First-principles data

Formula & Space group & Case & expt. & Method & Remark & Result \\
\hline
monoclinic Sb4GaVS10 & Cm & - & - & PET-MAD-S 1.6 (machine-learned potential) & - & volume 24.9 Å³ per atom \\
orthorhombic HfV2O6 & C222 & spins alternating (110) planes & - & PBE & - & density 3.363 g/cm³; mean distance to the nearest neighbour 1.797 Å \\
monoclinic diphosphorus trisulfide & P21/c & - & - & PBE+D3(BJ) & - & volume 21.6 Å³ per atom \\
tetragonal NbZrTi2O8 & P-4m2 & - & - & PBEsol & doubtful & density of states within about 0.4 eV of the Fermi level 0.349 states/eV per atom; spin polarisation near the Fermi level 59.06 % \\
mohite (dicopper tin trisulfide) & - & +1.6% biaxial strain in the (100) plane, other dimensions held & - & PBE+D3 & - & energy relative to the unstrained cell 5.604 meV/atom; mean in-plane stress, positive in tension 2.664 GPa \\
hexagonal TaNbC2 & P-6m2 & at 3 GPa & - & PBEsol & - & volume 10.9 Å³ per atom \\
Ti4SeS7 & - & sheet, -0.75% uniaxial strain along a shortest lattice vector & - & PBEsol & - & work function 5.66 eV \\
platinum & - & at 12 GPa & Pt (cubic, Fm-3m) at ambient pressure: a = 3.924 Å; Pt (fc cubic, Fm-3m) at ambient pressure: density = 21.5 g/cm³ (293 K) & r2SCAN & - & lattice constant a 3.892 Å; density 21.98 g/cm³; mean distance to the nearest neighbour 2.752 Å; shortest distance from Pt to its first shell of neighbours 2.752 Å; longest distance from Pt to its first shell of neighbours 2.752 Å; change in volume -3.860 % \\
MgZnCl4 & C2/m & +1.6% biaxial strain in the (100) plane & - & r²SCAN+D4 & doubtful & hole mass (harmonic mean over directions) 2.070 m_e \\
trigonal AuCuSn2 & P-3m1 & +1.5% uniaxial strain along [1-100] & - & revPBE+D3(BJ) & - & energy relative to the unstrained cell 0.330 meV/atom; uniaxial stress, positive in tension 0.556 GPa \\
AuPd3 & I4/mmm & - & - & PBEsol & - & density 14.17 g/cm³; mean distance to the nearest neighbour 2.773 Å; lattice constant a 3.933 Å; lattice constant c 7.822 Å; mean distance from the Pd site to its 12 nearest neighbours 2.776 Å \\
tetragonal Mg2PtZn & P4/mmm & - & - & SevenNet-l3i5 (machine-learned potential) & doubtful: it relaxed to a cell whose proportions differ from the given one's by over 8% & bulk modulus 85 GPa \\
orthorhombic Na2Mg2CSe & Pmm2 & - & - & PW91 & - & formation energy -0.12 eV per atom \\
VWSSe3 & P3m1 & - & - & LDA & - & density of states within about 0.2 eV of the Fermi level 0.440 states/eV per atom; spin polarisation near the Fermi level -29.01 %; largest spin moment on one atom 0.580 μB \\
monoclinic YAl3O6 & C2/m & -1.2% biaxial strain in the (001) plane & - & vdW-DF-cx & - & mean electron effective mass 0.41 electron masses \\
A-type lanthanum(III) oxide & - & +3% biaxial strain in the (0001) plane, other dimensions held & unstrained La2O3 (P-3m1): highest zone-centre phonon = 408 cm⁻¹ (single crystal, Raman spectroscopy) & r2SCAN & without LO-TO splitting & highest zone-center phonon frequency 424 cm⁻¹ \\